orthorhombic WGeSi [Cmcm], -0.8% [100] uniaxial strain / LDA / longest W bond length in the first coordination shell: 2.710 Å / average strain perpendicular to the loading direction: 0.119 %
monoclinic Mg$_3$GeO$_4$ [Cm] / HSE06@PBE / calculated band gap: 2.9 eV
Ba2YNbO6 [Fm-3m] / GGA-PBE / static dielectric constant ε$_0$: 80 [expt.: static permittivity = 29 (ceramic, 300 K, at 4.9 GHz)]
L12 PtNi3 [Pm-3m] / GGA-PBEsol / net magnetization: 0.6 μB/atom [expt.: saturation moment per atom = 0.415 μB (Cu3Au type, 0 K, ordered state)]
monoclinic indium gallium aluminum oxide (In$_2$GaAlO$_6$) [Cm] / r²SCAN (remark: doubtful: it includes the strain energy of another functional's geometry) / enthalpy of formation: -2.2 eV per atom
trigonal InGa$_2$SbAs$_2$ [P3m1] / r²SCAN / polycrystalline shear modulus in the Voigt-Reuss-Hill approximation: 34.00 GPa / modulus of elasticity (Hill average): 85.53 GPa / elastic stiffness coefficient c$_{11}$: 108.6 GPa / elastic stiffness coefficient c$_{12}$: 36.64 GPa / elastic stiffness coefficient c$_{13}$: 29.30 GPa / elastic stiffness coefficient c$_{33}$: 122.2 GPa
tin nickel bromide (SnNiBr$_4$), 2D sheet / WC / conduction band minimum below the vacuum level: 5.3 eV
trigonal Ge$_2$InGaTe$_5$ [P3m1] / revPBE (remark: doubtful: it includes the strain energy of another functional's geometry) / enthalpy of formation: -0.1 eV per atom
monoclinic magnesium mercury telluride (MgHgTe$_{10}$) [C2/m] / r²SCAN+D3(BJ) (remark: doubtful: it includes the strain energy of another functional's geometry) / enthalpy of formation: 0.0 eV per atom
BiSb$_3$Se$_3$Te$_3$, 2D sheet / rSCAN / enthalpy of formation: -0.2 eV per atom
In$_2$Ga$_2$Se$_3$Te, 2D sheet, biaxial strain ε$_∥$ = +0.75% / WC (remark: doubtful) / IP: 5.2 eV
MoSi2-type Ti$_2$Zn [I4/mmm] / PET-MAD-S 1.6 (machine-learned potential) (remark: doubtful: it relaxed to a cell whose proportions differ from the given one's by over 8%) / incompressibility: 108 GPa
monoclinic Ge$_3$Si$_3$N$_8$ [C2] / HSE06@PBE / calculated E$_g$ (direct): 4.455 eV
orthorhombic tin lanthanum tantalum oxide (Sn$_2$LaTaO$_6$) [Pmm2] / LAK (remark: doubtful: it includes the strain energy of another functional's geometry) / enthalpy of formation: -2.5 eV per atom
tetragonal strontium zirconium titanium oxide (Sr$_2$ZrTiO$_6$) [I4/m] / SevenNet-l3i5 (machine-learned potential) / ΔE (vs. Pmm2 phase): -24.15 meV per atom
Bi2S3 [R-3m], +1.5% biaxial strain in the (0001) plane, other dimensions held / PET-MAD-S 1.6+D3(BJ) (machine-learned potential) (remark: without LO-TO splitting) / ω$_{max}$(Γ): 263 cm-1
rhombohedral Pb$_6$PAs$_3$ [R-3m] / LDA / cell volume per atom: 31 A^3/atom
tetragonal cobalt nickel silicide (Co$_3$NiSi$_8$) [I4/mmm], biaxial ε$_∥$ = +0.75%, (001) plane / GGA-PBE / cell volume per atom: 13 A^3/atom
orthorhombic WB, at a pressure of 10 GPa / GGA-PBEsol / DOS within ~0.2 eV of E$_F$: 0.387 states/eV per atom / ⟨v$_F$⟩: 6.856 10⁵ m/s
Pb3HfZr2Se9 [P3m1] / MACE-MPA-0 (machine-learned potential) / frequency of the lowest Γ-point optical mode (negative values denote imaginary frequencies): -46.61 cm-1
orthorhombic Sn [Imma] / MS2 (remark: doubtful: it includes the strain energy of another functional's geometry) / ΔE (vs. Pm-3m phase): -68.33 meV per atom
trigonal SrGaGeH [P3m1] / GGA-PBEsol / enthalpy of formation: -0.5 eV per atom
W2MoVS8 [Pmm2], -1% biaxial strain in the (010) plane / GFN1-xTB (tight binding) / DOS within ~0.4 eV of E$_F$: 0.368 states/eV per atom / elastic strain energy: 1.748 meV per atom / direction-averaged in-plane stress σ$_{ip}$ (positive for tension): -1.877 GPa
tetragonal perovskite SrRuO$_3$ [I4/mcm], (001) plane strained biaxially by +2.4%, remaining dimensions unchanged / MACE-MPA-0 (machine-learned potential) / elastic strain energy: 14.45 meV per atom / direction-averaged in-plane stress σ$_{ip}$ (positive for tension): 7.271 GPa
LuScSi2O7 [C2/m], C2 order with 67% unlike pairs / GGA-PBEsol / hole conductivity effective mass (directional harmonic mean): 3.226 mₑ
hexagonal tungsten phosphide (WP) [P6$_3$/mmc] / r²SCAN / DOS within ~0.2 eV of E$_F$: 0.357 states/eV per atom / ⟨v$_F$⟩: 7.132 10⁵ m/s / ΔE relative to the WC-type structure: 78.45 meV per atom
hexagonal cadmium mercury telluride (CdHgTe$_2$) [P-6m2], P-6m2 symmetry prior to optimization / r²SCAN (remark: doubtful) / DOS within ~0.2 eV of E$_F$: 0.127 states/eV per atom
monoclinic Mo$_4$SSe$_4$Te$_3$ [Pm] / r²SCAN / CBM effective mass: 0.70 mₑ
orthorhombic LaYO$_3$, relaxed from Pnma / LAK / calculated band gap: 5.2 eV
VSe2, sheet, on the lattice of VS2 / GGA-PBE / DOS within ~0.2 eV of E$_F$: 0.738 states/eV per atom
InP [I4/mcm] / WC / cell volume per atom: 21 A^3/atom [expt.: InP (F-43m): volume = 25.27 Å³/atom (diffraction)]
hexagonal vanadium niobium nitride (V$_2$NbN$_3$) [P-6] / LAK / cell volume per atom: 10 A^3/atom